Ba4AgZn (P4/mmm) by DFT-r2SCAN -> a-axis lattice constant 4.147 angstrom, lattice parameter c 15.24 angstrom
CoNi2Si3 (P4/mmm) by DFT-r2SCAN -> a-axis lattice constant 2.783 angstrom, lattice parameter c 8.272 angstrom, crystallographic density D_x 6.752 g/cm^3, average nearest-neighbor distance 2.390 angstrom, mean bond length at the Co site for 8-fold coordination 2.375 angstrom
Ca4Ir (I41/amd), Ni substituting for Ir, 1 in 6 by DFT-r2SCAN -> a-axis lattice constant 9.035 angstrom, lattice parameter c 8.250 angstrom, average of the 8 shortest interatomic distances from the doping site 3.014 angstrom, relative change in volume per atom 0.213 %
HfFeGa5 (P4/mmm) by DFT-r2SCAN -> a-axis lattice constant 4.070 angstrom, lattice parameter c 6.623 angstrom, crystallographic density D_x 8.822 g/cm^3, average nearest-neighbor distance 2.539 angstrom, mean bond length at the Hf site for 12-fold coordination 2.876 angstrom
Cs2BaCd2Te4 (P-1) by DFT-r2SCAN -> a-axis lattice constant 4.802 angstrom, unit cell dimension b 9.241 angstrom, lattice parameter c 9.498 angstrom
Mo3Zn2N (P4132), P substituting for N, 1 in 4 by DFT-r2SCAN -> a-axis lattice constant 6.881 angstrom, average of the 6 shortest interatomic distances from the doping site 2.330 angstrom, relative change in volume per atom 4.971 %
CsNbCl6 (R-3m), Hf_Nb, 1 in 4 by DFT-r2SCAN -> a-axis lattice constant 6.925 angstrom, lattice parameter c 18.88 angstrom, average of the 6 shortest interatomic distances from the doping site 2.446 angstrom, relative change in volume per atom 0.111 %
Hf3Pt4Si4 (C2/m), As_Si (next to 3 Hf and 6 Pt), 1 in 12 by DFT-r2SCAN -> a-axis lattice constant 7.881 angstrom, unit cell dimension b 13.04 angstrom, lattice parameter c 4.014 angstrom, average of the 9 shortest interatomic distances from the doping site 2.688 angstrom, relative change in volume per atom 0.854 %
SrAuAg (Pnma), La_Sr, 1 in 8 by DFT-r2SCAN -> a-axis lattice constant 7.584 angstrom, unit cell dimension b 4.720 angstrom, lattice parameter c 8.321 angstrom, average of the 16 shortest interatomic distances from the doping site 3.528 angstrom, relative change in volume per atom -0.256 %
C15 TaCo2 (Fd-3m), Sb_Co, 1 in 16 by DFT-r2SCAN -> a-axis lattice constant 6.828 angstrom, average of the 6 shortest interatomic distances from the doping site 2.500 angstrom, relative change in volume per atom 3.314 %
ordered AgAl0.5Ga0.5Te2 (I-4), Ge_Al, 1 in 4 by DFT-r2SCAN -> a-axis lattice constant 6.376 angstrom, lattice parameter c 12.18 angstrom, average of the 4 shortest interatomic distances from the doping site 2.748 angstrom, relative change in volume per atom 0.908 %
CdHg5S2Te4 (P3m1), Sb_Te (site 3 of 4), 1 in 12 by DFT-r2SCAN -> a-axis lattice constant 4.481 angstrom, lattice parameter c 22.15 angstrom, average of the 4 shortest interatomic distances from the doping site 2.726 angstrom, relative change in volume per atom -0.437 %
Zr5Ga4 (P6_3/mcm), Hg_Ga (8-fold site), 1 in 16 by DFT-r2SCAN -> a-axis lattice constant 8.400 angstrom, lattice parameter c 5.754 angstrom, average of the 8 shortest interatomic distances from the doping site 2.873 angstrom, relative change in volume per atom 0.563 %
β-TeO3, Ti_Te, 1 in 8 by DFT-r2SCAN -> a-axis lattice constant 4.962 angstrom, lattice parameter c 13.15 angstrom, average of the 6 shortest interatomic distances from the doping site 1.930 angstrom, relative change in volume per atom 1.722 %
BaBi2O6 (Fddd) by DFT-r2SCAN -> a-axis lattice constant 7.960 angstrom, unit cell dimension b 8.137 angstrom, lattice parameter c 19.29 angstrom
Hf3ZrC3N (Cm) by DFT-r2SCAN -> a-axis lattice constant 5.679 angstrom, unit cell dimension b 3.278 angstrom, lattice parameter c 21.46 angstrom
HgZn2S2Te (P3m1) by DFT-r2SCAN -> a-axis lattice constant 4.077 angstrom, lattice parameter c 20.38 angstrom
Ba5Co5O14 (P-3m1), S_O (site 1 of 3), 1 in 14 by DFT-r2SCAN -> a-axis lattice constant 5.655 angstrom, lattice parameter c 12.27 angstrom, mean nearest-neighbor distance d_NN of the dopant site 2.104 angstrom, relative change in volume per atom 3.758 %
V2CrGaO6 (R3), Pb_V (site 1 of 2), 1 in 8 by DFT-r2SCAN -> a-axis lattice constant 5.077 angstrom, lattice parameter c 13.69 angstrom, average of the 6 shortest interatomic distances from the doping site 2.372 angstrom, relative change in volume per atom 3.129 %
Cs2CaH4 (I4/mmm) by DFT-r2SCAN -> a-axis lattice constant 4.590 angstrom, lattice parameter c 15.53 angstrom; vs lab value: a = 4.597, c = 15.528 Å (diffraction)
Nb3Al2C (P4_132), P_C, 1 in 4 by DFT-r2SCAN -> a-axis lattice constant 7.183 angstrom, average of the 6 shortest interatomic distances from the doping site 2.410 angstrom, relative change in volume per atom 3.901 %
LaLuNb2O8 (P2), F substituting for O (site 1 of 4), 1 in 16 by DFT-HSE06 -> a-axis lattice constant 5.268 angstrom, unit cell dimension b 5.350 angstrom, lattice parameter c 5.561 angstrom
ordered CdS0.4Te0.6 (Imm2) by DFT-HSE06 -> a-axis lattice constant 4.442 angstrom, unit cell dimension b 22.36 angstrom, lattice parameter c 6.244 angstrom, crystallographic density D_x 5.404 g/cm^3, average nearest-neighbor distance 2.664 angstrom, shortest interatomic distance d_min 2.562 angstrom
Ba2TiFeO6 (Fm-3m) by DFT-r2SCAN -> a-axis lattice constant 7.943 angstrom